Computed values

ordered In0.25Al0.75P0.75As0.25 (Pmm2, orthorhombic)
functional: r2SCAN+D3(BJ)
ε(0): 10.3

Si3GeO8 (P-4)
functional: GGA-PBEsol
ε(0): 4.3

LiNbO3-type zinc metatitanate, uniaxial ε_[1-100] = +1.6%, ε⊥ = 0
functional: r²SCAN
ε(0): 35.4
measured: unstrained ZnTiO3 (R-3): static permittivity 19 (ceramic, at 10 GHz)

SnHfO3 (R3m)
functional: GGA-PBEsol
ε(0): 25.5

LaAgOSe (P4/nmm, tetragonal), uniaxial strain ε = +1% along [001]
functional: r2SCAN+D3(BJ)-ATM
ε(0): 20.9

Mg3PCl3 (Pm-3m)
functional: GGA-PBEsol
ε(0): 14.4

MgCd2ZnS4 (Pm)
functional: r2SCAN+D4
ε(0): 8.0

germanium dioxide (I-4m2, tetragonal)
functional: r2SCAN+D3(BJ)
ε(0): 4.7
measured: GeO2 (P42/mnm): static permittivity 14.5 (single crystal, in the basal plane, infrared reflectance)

ordered Cd0.2Zn0.8S0.4Se0.6 (R3m, rhombohedral)
functional: r²SCAN
ε(0): 9.3

Ca3Ga2O6 (I4/mmm), at 6 GPa
functional: r²SCAN
ε(0): 24.6

AlNbO4 (I-4m2), started as I-4m2
functional: r²SCAN
ε(0): 21.8
measured: AlNbO4 (C2/m): static permittivity 12 (ceramic, microwave frequency)

Al2S2Te (I41md, tetragonal)
functional: GGA-PBEsol
ε(0): 8.5

BaCaTiSe4 (P4/nbm, tetragonal)
functional: r²SCAN
ε(0): 7.3

CdAlGaSe3Te (P1, triclinic), -1.5% (100) biaxial strain
functional: r²SCAN
ε(0): 9.5

Li2ThSnSe4 (P2/m, monoclinic), under biaxial strain of -3% in the (001) plane, other dimensions fixed
functional: r²SCAN
remark: doubtful
ε(0): 33.0

Na2YBiO4 (P2/m, monoclinic)
functional: r2SCAN+D3(BJ)
ε(0): 62.7

B8 magnesium telluride, -3% (11-20) biaxial strain
functional: AM05
ε(0): 17.4
measured: unstrained MgTe (β, wurtzite, P63mc): static permittivity 6.1

La4Ti3O12 (R-3, rhombohedral)
functional: r²SCAN
ε(0): 58.5

BaSrCaF6 (Imm2, orthorhombic)
functional: r²SCAN
ε(0): 7.9

KLi2F3 (I4/mmm), on the lattice of RbLi2F3
functional: r²SCAN
ε(0): 10.2

K3F2Br (Immm, orthorhombic), uniaxial strain ε = +1.5% along [100]
functional: SG4
ε(0): 6.5

CaCdSn2O6 (Imm2, orthorhombic)
functional: r2SCAN+D3(BJ)
ε(0): 25.5

LiCu3TiTe4 (P-43m, cubic), +4.5% (111) biaxial strain
functional: GGA-PBEsol
ε(0): 11.8

magnesium orthosilicate (Fd-3m, cubic), -3.6% (001) biaxial strain
functional: r²SCAN
ε(0): 7.3
measured: unstrained Mg2SiO4 (forsterite, orthorhombic, Pnma): static permittivity 6.2

RbCaH2F (P4/mmm), +0.8% uniaxial strain along [100]
functional: r²SCAN
ε(0): 10.7

LaIrH6 (R-3m, rhombohedral)
functional: r2SCAN+D3(BJ)
ε(0): 24.8

Rb3TaSeTe3 (R3m)
functional: r²SCAN
ε(0): 8.1

ordered K0.5Rb0.5MgAs (P4mm, tetragonal)
functional: GGA-PBEsol
remark: doubtful
ε(0): 12.0

Ag2PbO2 (C2/c), -1.2% biaxial strain in the (010) plane
functional: r²SCAN
ε(0): 11.8

CdZn5S4Se2 (P3m1, trigonal), P = 1 GPa
functional: r²SCAN
ε(0): 8.8

Fr2NaGaCl6 (Fm-3m)
functional: GGA-PBEsol
ε(0): 8.2

AcAlTe2 (P21/m)
functional: r²SCAN
ε(0): 32.5